First-principles data

Within r²SCAN, a mercury dopant on an indium site (site 1 of 5) in In5AlP5As (space group Pm, monoclinic) (1 in 20) is found to have a calculated largest eigenvalue gap in the neighborhood of the Fermi level of 1.104 eV and a calculated energy gap between occupied and unoccupied states of 0.000 eV. Within PBEsol, an iron dopant on a silicon site in Bi2Si3O9 (space group P63/m, hexagonal) (1 in 6) (remark: doubtful) is found to have a calculated largest eigenvalue gap in the neighborhood of the Fermi level of 0.802 eV. iron vanadate (space group I-4m2, tetragonal) was studied in r²SCAN, where its calculated largest eigenvalue gap in the neighborhood of the Fermi level equals 2.184 eV and its calculated energy gap between occupied and unoccupied states equals 2.184 eV. As measured, FeVO4 (P-1) has an optical gap of 2.1 eV. Within DD-RSH-CAM, a neutral selenium monovacancy (site 1 of 4) in Sn3Ge5Se5Te3 (space group Cm, monoclinic) (32-atom cell) is found to have a calculated largest eigenvalue gap in the neighborhood of the Fermi level of 0.643 eV and a calculated energy gap between occupied and unoccupied states of 0.643 eV. Within HSE06, a neutral As vacancy in Al4PAsSb2 (space group Amm2) (48-atom cell) is found to have a calculated largest eigenvalue gap in the neighborhood of the Fermi level of 0.548 eV and a calculated energy gap between occupied and unoccupied states of 0.000 eV. Al3B2P5 (space group R3m, rhombohedral) was studied in RS-DDH, where its calculated largest eigenvalue gap in the neighborhood of the Fermi level equals 1.552 eV and its calculated energy gap between occupied and unoccupied states equals 1.552 eV. Within DD-RSH-CAM, Ga2Al3N5 (space group R3m) is found to have a calculated largest eigenvalue gap in the neighborhood of the Fermi level of 4.938 eV and a calculated energy gap between occupied and unoccupied states of 4.938 eV. In the lab, Ga2Al3N5 (alloy, P63mc) shows a band gap of 5.0 eV (film, 10 K, band-edge photoluminescence peak). A neutral indium monovacancy in Ag2In2GeO6 (space group C2/m, monoclinic) (33-atom cell) was studied in HSE06, where its calculated largest eigenvalue gap in the neighborhood of the Fermi level equals 1.359 eV, its M_tot per cell equals 3 μ_B and its max. atomic spin moment ms equals 0.308 μ_B. Within LDA, ordered WSe1.5Te0.5 (space group Pmm2, orthorhombic) is found to have a calculated largest eigenvalue gap in the neighborhood of the Fermi level of 0.931 eV and a calculated energy gap between occupied and unoccupied states of 0.931 eV. Within r²SCAN, a neutral oxygen monovacancy (site 3 of 8) in Na2Te3Mo3O16 (space group C2, monoclinic) (24-atom cell) (remark: doubtful) is found to have a calculated largest eigenvalue gap in the neighborhood of the Fermi level of 1.696 eV. When undoped Na2Te3Mo3O16 (C2) is measured, the band gap is 2.95 eV. Within WC, a bismuth dopant on a mercury site (site 1 of 2) in Cd3Hg2Zn2S7 (space group Cm, monoclinic) (1 in 6) is found to have a calculated largest eigenvalue gap in the neighborhood of the Fermi level of 0.581 eV and a calculated energy gap between occupied and unoccupied states of 0.000 eV. Within DD-r2SCANH, an oxygen dopant on a fluorine site in SrPdF6 (space group R-3, rhombohedral) (1 in 24) (remark: doubtful) is found to have a calculated largest eigenvalue gap in the neighborhood of the Fermi level of 6.461 eV. Within HSE06+D3(BJ), Hg substituting for Zn in ZnC2O4 (space group P21/c) (1 in 6) is found to have a calculated largest eigenvalue gap in the neighborhood of the Fermi level of 4.821 eV and a calculated energy gap between occupied and unoccupied states of 4.821 eV. Ca2Al2Se5 (space group P-3m1) was studied in DD-r2SCANH, where its calculated largest eigenvalue gap in the neighborhood of the Fermi level equals 2.312 eV and its calculated energy gap between occupied and unoccupied states equals 2.312 eV. ordered Sn0.1875Ge0.4375Si0.375 (space group Cm, monoclinic) was studied in B3LYP, where its calculated largest eigenvalue gap in the neighborhood of the Fermi level equals 0.441 eV and its calculated energy gap between occupied and unoccupied states equals 0.441 eV. A 2D slab of CoSb2O3Br2 was studied in BEEF-vdW, where its calculated largest eigenvalue gap in the neighborhood of the Fermi level equals 0.951 eV and its calculated energy gap between occupied and unoccupied states equals 0.951 eV.